First-principles data

hybrid DFT (HSE06) gives α-CW2 [P-3m1, No. 164] a computed band gap of 0.00 eV. Experimentally, CW2 (hexagonal) has a band gap of 0 eV (a metal, no gap).
TASK predicts that tetragonal SrCaS4 [P4/nbm, No. 125] has a hole conductivity effective mass (directional harmonic mean) of 0.502 mₑ and a median photon energy of the optical transitions of 7.702 eV.
DFT (r2SCAN) gives cubic MgRuIrSn [F-43m, No. 216] a DOS within ~0.2 eV of E_F of 0.312 states/eV per atom, a mean Fermi speed of 8.103 10⁵ m/s, a G_Hill of 105.2 GPa, a polycrystalline Young's modulus (Hill) of 266.2 GPa, a C11 of 310.5 GPa and a C12 of 128.5 GPa.
DFT (r2SCAN) gives hcp aluminum [P63/mmc, No. 194] a volume of 16.0 Å3/atom. In the lab, Al (Fm-3m) shows a volume of 16.41 Å³/atom (diffraction).
vdW-DF-cx predicts that trigonal In2Sn7 [P-31m, No. 162] (remark: doubtful: it includes the strain energy of another functional's geometry) has a formation energy from the elements of -0.02 eV per atom.
DFT-PBEsol predicts that AsGaCl6 [R-3] has an effective mass of electrons of 1.10 mₑ.
GAM gives Ti3MoRu2 [P4/mmm] a C33 of 337.4 GPa, a C44 of 103.2 GPa, a polycrystalline Poisson's ratio ν (Hill average) of 0.267, a v_L (polycrystal) of 6.338 km/s, a transverse sound velocity v_t of the polycrystalline aggregate of 3.576 km/s and a Debye characteristic temperature from elastic data of 480.1 K.
MS2 gives orthorhombic MnGe3S4 [Pmmm, No. 47] (remark: not the ground state) a net magnetization of 0.62 Bohr magnetons per atom.
hybrid DFT (HSE06) gives AgCd2AlSe4 [Cm] (+3% uniaxial strain along [100]) a distance from cadmium to the furthest atom in its first coordination sphere of 2.761 Å and an average transverse strain of -1.000 %.
TPSS gives rhombohedral SrNiBr6 [R-3, No. 148] (remark: doubtful: it includes the strain energy of another functional's geometry) a formation energy from the elements of -0.90 eV per atom.
SCAN predicts that monoclinic In5Br4I [C2/m, No. 12] (remark: doubtful) has a hole conductivity effective mass (directional harmonic mean) of 0.319 mₑ.
SCAN+rVV10 predicts that trigonal W2ZrS5Te [P3m1, No. 156] has a computed band gap of 0.00 eV.
vdW-DF-cx gives Cd4SnO5 [I4] (remark: doubtful: it includes the strain energy of another functional's geometry) a formation energy from the elements of -1.22 eV per atom.
r²SCAN+rVV10 gives Ti2Nb3Ru5 [P4/mmm] a DOS within ~0.2 eV of E_F of 0.867 states/eV per atom.
vdW-DF-cx gives alpha-PbO2-type GeO2 [Pbcn] an effective mass of electrons of 0.21 mₑ.
DFT-PBEsol gives cubic Na3SbSe4 [I-43m] (at 4.5 GPa) (remark: doubtful) a one-third of the trace of the high-frequency dielectric tensor of 8.126 and a polarization-averaged long-wavelength refractive index of 2.851.
hybrid DFT (HSE06) predicts that CaSe2 [C2/c] has an average distance from the Se site to the atoms in its nearest-neighbour shell of 2.408 Å.
BLYP+D3 gives trigonal Mg4SnSiO8 [P3m1, No. 156] a formation energy from the elements of -2.68 eV per atom.
r²SCAN0 predicts that trigonal Hf2Sn3S2Se8 [P3m1, No. 156] (+4.5% biaxial strain parallel to (0001)) has a computed band gap of 2.16 eV.
HSE12s predicts that monoclinic Y2ZnSnN4 [Pm, No. 6] has a computed band gap of 1.25 eV.
MACE-MPA-0 (machine-learned potential) predicts that TiGeO4 [I-4] has a C44 of 6.82 GPa, a polycrystalline Poisson's ratio ν (Hill average) of 0.230, a v_L (polycrystal) of 3.617 km/s, a transverse sound velocity v_t of the polycrystalline aggregate of 2.141 km/s and a Debye characteristic temperature from elastic data of 257.1 K.
DFT (r2SCAN) predicts that CaTlO6I [P312] has a volume of 14.1 Å3/atom.
hybrid DFT (HSE06) gives cubic Cu3IrCd8 [Pm-3m, No. 221] a lowest Γ-point phonon frequency excluding acoustic modes (imaginary reported as negative) of 66.16 cm-1.
DFT (r2SCAN) gives tetragonal Pt5Cu [P4/mmm, No. 123] a DOS within ~0.2 eV of E_F of 1.482 states/eV per atom and an E − E(Cmmm) of 47.87 meV atom⁻¹.
PET-MAD-S 1.6 (machine-learned potential) gives tetragonal Zr8W [I4/mmm, No. 139] (+0.5% biaxial strain parallel to (001)) a total energy per atom referenced to zero strain of 0.249 meV atom⁻¹ and a mean in-plane stress σ_∥ (positive = tensile) of 0.373 GPa.
r²SCAN+rVV10 gives PbTe [I4/mmm] a lattice parameter a of 4.616 Å, a lattice constant c of 13.64 Å, a D_calc of 7.649 g/cm^3 and an average distance from each atom to its closest neighbor of 2.981 Å. In the lab, PbTe (altaite, Fm-3m) shows a density of 8.16 g/cm³ (293 K).
N12 gives MnFeGa [Pnma] a net magnetization of 1.62 Bohr magnetons per atom.
rev-vdW-DF2 predicts that rock-salt ZrN [Fm-3m] has a volume of 12.0 Å3/atom. Experiment gives ZrN (Fm-3m) a volume of 11.99 Å³/atom (diffraction).
v2-sregTM gives monoclinic Co2Ni3Pt3Al4 [Pm, No. 6] (under an applied pressure of 5 GPa) a computed band gap of 0.00 eV.
DFT (r2SCAN) predicts that orthorhombic Ti4Ru3Cu [Fmmm, No. 69] has a volume of 14.4 Å3/atom.
DFT-PBEsol predicts that monoclinic Na2LaSbTe3S [Pm, No. 6] has a formation energy from the elements of -0.98 eV per atom.
PET-OMat-S+D3(BJ) (machine-learned potential) predicts that triclinic C8H28F6N2O4V2 [P-1, No. 2] (under an applied pressure of 0.5 GPa) (remark: without LO-TO splitting) has a top zone-centre optical mode of 3182 cm-1.